Simulation summary

[mBEEF] C30H12S4 (P-1): calculated band gap = 0.84 eV
[rev-vdW-DF2] NbSn3S3Se5 (Pm, No. 6): calculated band gap = 0.00 eV
[DFT-PBEsol] Sr2C3 (Pnnm, No. 58): calculated band gap = 1.41 eV
[DFT (r2SCAN)] TiCu5 (F-43m), +1.5% uniaxial strain along [110], other dimensions held: calculated band gap = 0.00 eV
[hybrid DFT (HSE06)] Cs2SnBr4I2 (I4/mmm, No. 139): calculated band gap = 1.97 eV; vs experiment: Cs2SnBr4I2 (alloy, Fm-3m): optical gap 1.63 eV (film, UV-vis-NIR absorption edge)
[hybrid DFT (HSE06)] Mo4WAl (C2/m), +1% biaxial strain in the (001) plane: calculated band gap = 0.00 eV
[HSE06+D3(BJ)] Ga3Se2S (P3m1, No. 156), at 3 GPa: calculated band gap = 1.57 eV
[optPBE-vdW] Mo3NbC2N2 (R-3m, No. 166): calculated band gap = 0.00 eV
[hybrid DFT (HSE06)] Ca2NbN3 (C2/c, No. 15), -3% biaxial strain in the (010) plane, other dimensions held: calculated band gap = 3.13 eV
[hybrid DFT (HSE06)] MgVO3 (R-3, No. 148), spins alternating (10-10) planes: calculated band gap = 3.08 eV
[mTASK] BiF4 (P1): calculated band gap = 1.73 eV
[HSE06@PBE] MgLaLuO4 (Aem2, No. 39), at 2 GPa: calculated band gap = 5.83 eV
[DFT (r2SCAN)] Ge4SeTe3 (Pm, No. 6): calculated band gap = 0.48 eV
[hybrid DFT (HSE06)] TaRuCoAl (Pmmm, No. 47), on the lattice of TaRuCoCu: calculated band gap = 0.00 eV
[r²SCAN+D4] C8H8N18O8 (P-1, No. 2), +1% biaxial strain in the (001) plane: calculated band gap = 1.90 eV
[DFT-PBEsol] Sc6BC (P2/m, No. 10), -0.8% biaxial strain in the (001) plane: calculated band gap = 0.00 eV
[PBE0-1/3] Li12As2BiP (Imm2), -1.2% uniaxial strain along [010]: calculated band gap = 1.88 eV
[hybrid DFT (HSE06)] Pb3NiO4 (R-3c, No. 167): calculated band gap = 2.25 eV
[TM] ScPt5In2 (I4/mmm, No. 139): calculated band gap = 0.00 eV
[DFT (r2SCAN)] LaRuC2 (Amm2, No. 38): calculated band gap = 0.00 eV
[hybrid DFT (HSE06)] Ge3Si3N8 (C2, No. 5): calculated band gap = 4.69 eV
[HSEsol] Mn5FePt2Ni8 (P-1), -1% biaxial strain in the (001) plane: calculated band gap = 0.00 eV
[hybrid DFT (HSE06)] cubic inverse perovskite Ca3GeO: calculated band gap = 0.48 eV; vs experiment: Ca3GeO (Imma): band gap 0.8 eV (powder, diffuse reflectance)
[M08-HX] SnSc6Te10 (R-3m, No. 166): calculated band gap = 2.69 eV
[hybrid DFT (HSE06)] Ga5N2P2As (C2, No. 5), C2 order: calculated band gap = 1.39 eV
[hybrid DFT (HSE06)] PdF2-type nickel difluoride (Pa-3, No. 205), spins tetrahedral: calculated band gap = 5.63 eV; vs experiment: NiF2 (P42/mnm): band gap 9.0 eV
[hybrid DFT (HSE06)] GeTe3 (P21/m, No. 11): calculated band gap = 0.00 eV
[PBEsol+SOC] CmO2 (Fm-3m, No. 225), -1.5% biaxial strain in the (111) plane, other dimensions held (remark: doubtful): calculated band gap = 0.00 eV
[hybrid DFT (HSE06)] Sc3RhGaAl2SnGe (Pm, No. 6): calculated band gap = 0.00 eV
[evGW0@r²SCAN] K4Na2SbBi (P-6m2), -2.4% uniaxial strain along [1-100]: calculated band gap = 0.86 eV
[OFR2] Al4Ti3C6 (R-3m), on the lattice of Al4Zr3C6: calculated band gap = 0.00 eV
[rVV10] NbSe2 (Fmm2): calculated band gap = 0.00 eV; vs experiment: NbSe2 (2H, P63/mmc): band gap 0 eV (a metal, no gap)